Simulation summary

r²SCAN gives Li2HgBr4 in I-42m (at 1.5 GPa) an atomic volume of 26.8 A^3/atom.
As measured, unstrained Fe (Im-3m) has a volume of 11.84 Å³/atom (diffraction). MACE-MPA-0 (machine-learned potential) predicts that A15 Fe in Pm-3n (-1.2% biaxial strain in the (001) plane) has an atomic volume of 11.4 A^3/atom.